Computed values

r2SCAN+rVV10 gives GaCrAg2F8(010) surface in Cmmm (11.4 Å film) a largest single-site spin moment (m_max) of 2.536 Bohr magnetons. HSE06 hybrid DFT gives BiMnCuSe3(010) surface in P21/m (7.8 Å film) (remark: not the ground state) a largest single-site spin moment (m_max) of 4.514 Bohr magnetons. r2SCAN+rVV10 gives CuMgNaF6(11-20) surface in P312 (5.1 Å film) (remark: doubtful: the run may have ended in a false, metastable or unconverged electronic or spin state) a largest single-site spin moment (m_max) of 0.066 Bohr magnetons. DFT-LDA predicts that the point defect v_Al⁰ (site 2 of 2) in Al2GaInP4 in R3m (32-atom cell) has a largest single-site spin moment (m_max) of 0.435 Bohr magnetons. r2SCAN meta-GGA gives V2SrO5 in P21/m a largest single-site spin moment (m_max) of 0.766 Bohr magnetons. r2SCAN meta-GGA predicts that VLuO3 perovskite(100) surface (5.5 Å film) (remark: doubtful: the result may have an error that comes from the set-up or the analysis) has a largest single-site spin moment (m_max) of 1.519 Bohr magnetons. DFT-LDA predicts that perovskite TiYO3 in Pnma has a largest single-site spin moment (m_max) of 0.928 Bohr magnetons. As measured, it has an ordered moment of 0.753 μB (for Ti, the component along the 7.6 Å axis, at 2 K, by neutron diffraction, on a powder). DFT (PBEsol) predicts that GdKS2 in R-3m has a largest single-site spin moment (m_max) of 6.927 Bohr magnetons. r2SCAN meta-GGA gives AuMnO3(100) surface in P21/m (4.4 Å film) (remark: not the ground state) a largest single-site spin moment (m_max) of 3.386 Bohr magnetons. BEEF-vdW predicts that MnRb2Se2 in Ibam (remark: not the ground state) has a largest single-site spin moment (m_max) of 4.282 Bohr magnetons. r2SCAN+D3(BJ) gives VWTa2S8 in P3m1 a largest single-site spin moment (m_max) of 1.122 Bohr magnetons. r2SCAN meta-GGA predicts that PuNa2Cl6 in C2/m (remark: doubtful: the run may have ended in a false, metastable or unconverged electronic or spin state) has a largest single-site spin moment (m_max) of 4.347 Bohr magnetons. rVV10 predicts that ZrFeBr6 in C2/m has a largest single-site spin moment (m_max) of 3.463 Bohr magnetons. r2SCAN meta-GGA predicts that GdMnGe2O7 in Cmme has a largest single-site spin moment (m_max) of 6.941 Bohr magnetons. HSE06 hybrid DFT gives ScUS3 in Cmcm a largest single-site spin moment (m_max) of 2.363 Bohr magnetons. DFT-LDA predicts that the (110) surface of Ir4CoAl5 in P4/mmm (8.4 Å film) (remark: doubtful) has a largest single-site spin moment (m_max) of 0.002 Bohr magnetons. r2SCAN+rVV10 gives a freestanding sheet of manganese disulfide in R-3m (2 layers) a largest single-site spin moment (m_max) of 3.104 Bohr magnetons and an orbital magnetic moment of the most magnetic element of 0.003 Bohr magnetons. r2SCAN+rVV10 predicts that stannite-type InMn2CuSe4 in I-42m has a largest single-site spin moment (m_max) of 4.330 Bohr magnetons. HSE12 predicts that PbFCl-type europium(III) oxychloride has a largest single-site spin moment (m_max) of 5.960 Bohr magnetons. r2SCAN meta-GGA predicts that the point defect Ge_Te in B8 magnesium telluride (6.25% Ge) (remark: doubtful) has a largest single-site spin moment (m_max) of 0.734 Bohr magnetons. TASK predicts that AgFeKF6 in C2 has a largest single-site spin moment (m_max) of 4.343 Bohr magnetons. HSE06+D3(BJ) predicts that a sheet of NdTe3 in Cmcm (2 layers) has a largest single-site spin moment (m_max) of 2.876 Bohr magnetons. HSE06 hybrid DFT predicts that perovskite CoNaF3(100) surface (8.4 Å film) (remark: not the ground state) has a largest single-site spin moment (m_max) of 2.740 Bohr magnetons. MVS gives AlCrMnO4 spinel in Imma a largest single-site spin moment (m_max) of 4.452 Bohr magnetons.